DFT results

HSE06 run on ordered In0.2Ga0.8As0.8Sb0.2 (space group #44), (010) surface plane, 8.3 Å thick finished: average nearest-neighbor distance = 2.489 angstrom, distance between the top and bottom atomic planes of the slab = 7.337 angstrom, closest atom–atom distance = 2.425 angstrom
optPBE-vdW run on orthorhombic ruthenium diboride, O atom occupying a B lattice site, 1/16 substitution finished: substitution energy E_sub = 0.16 eV
PBEsol run on Sr2SbSnP (space group P21/m), (010) surface, 4.4 Å film finished: VBM depth below vacuum = 4.02 eV
r²SCAN+SOC run on TaMo3S6Se2 (space group #187) finished: DOS within ~0.4 eV of EF = 0.179 states/eV per atom
HSE12 run on SrHfV2O8 (space group #12), S atom occupying an O lattice site (site 2 of 3), 1/32 substitution finished: theoretical largest eigenvalue gap in the neighborhood of the Fermi level = 4.297 eV, theoretical energy of the lowest unoccupied state relative to the highest occupied state = 4.297 eV
HSE06 run on BaCa4Mg (space group #123), Pb atom occupying a Mg lattice site, 1/4 substitution finished: DOS within ~0.4 eV of EF = 0.819 states/eV per atom
r²SCAN run on Pd3Sn2S2 (space group I213), neutral Sn vacancy, 28-atom cell (remark: doubtful: the cells may differ in a second way, such as a distortion that only some of them made, so their differences needn't come from the stated change) finished: DOS within ~0.4 eV of EF = 0.328 states/eV per atom
rev-vdW-DF2 run on cupric bromide (space group #12), ultrathin sheet, 3 layers thick finished: work function φ = 6.13 eV
PBEsol run on ordered Sn0.5Ge0.5S0.25Te0.75 (space group #8) finished: 50th-percentile optical transition energy = 1.405 eV
r²SCAN run on BaHfAs2 (space group #166), (11-20) surface plane, 10.0 Å thick finished: surface formation energy = 0.85 J/m²
PBEsol run on Si2CGe (space group #26) finished: DOS within ~0.4 eV of EF = 0.118 states/eV per atom
r²SCAN run on Mg4PtSi2 (space group R-3m), (11-20) surface, 8.8 Å film finished: surface formation energy = 0.97 J/m²
HISS run on ZrSiO4 (space group I41/amd), Be substituting for Si, 25% Be finished: theoretical largest eigenvalue gap in the neighborhood of the Fermi level = 4.717 eV, theoretical energy of the lowest unoccupied state relative to the highest occupied state = 0.544 eV, total spin moment ms of the cell = 2 μB, maximum local spin moment = 0.405 μB; vs experimental value: undoped ZrSiO4 (I41/amd): band gap = 7.1 eV (estimate from synchrotron-excited luminescence spectra)
HSEsol run on ScHf2Zn9 (space group #12), Ga atom occupying a Zn lattice site (site 2 of 3), 1/27 substitution finished: DOS within ~0.4 eV of EF = 0.486 states/eV per atom
r²SCAN run on Ti3IrPdIn3 (space group #174), Mo atom occupying a Ti lattice site, 1/9 substitution finished: DOS within ~0.4 eV of EF = 0.642 states/eV per atom
r²SCAN run on γ-tellurium dioxide finished: V/N = 15.8 Å3/atom; vs experimental value: volume = 15.23 Å³/atom (diffraction)
PBEsol run on ordered Sc0.375In0.375Ga0.25N (space group #10), neutral Sc monovacancy (site 2 of 2), 32-site supercell (remark: doubtful: the moment doesn't fit the electron count, so bands are partly filled on this k-mesh) finished: total spin moment ms of the cell = 0.603 μB, maximum local spin moment = 0.058 μB
r²SCAN run on In7Te10 (space group #155), Ti atom occupying a Te lattice site (site 5 of 5), 1/20 substitution finished: ΔV_atom/V_atom = -7.940 %
r²SCAN run on KLi2SbSe4 (space group #121), (100) surface plane, 3.5 Å thick finished: theoretical direct band gap = 2.209 eV
GAM run on Pt3NiAl4 (space group #123), Cu atom occupying a Pt lattice site (14-fold site), 1/12 substitution (remark: doubtful: it includes the strain energy of another functional's geometry) finished: substitution energy E_sub = 1.18 eV
r²SCAN run on NaCuZrTe3 (space group #62), (100) surface plane, 22.1 Å thick finished: VBM depth below vacuum = 3.64 eV
r²SCAN run on Y3ZnGa3Ge2 (space group P-62m), (10-10) surface, 12.2 Å film finished: work function φ = 2.98 eV
PBEsol run on Y6PtIn2 (space group P-62m), Al substituting for In, 1 in 6 finished: DOS within ~0.4 eV of EF = 1.342 states/eV per atom
PBEsol run on YSc2InN4 (space group #74), (110) surface plane, 4.6 Å thick finished: electron affinity = 2.54 eV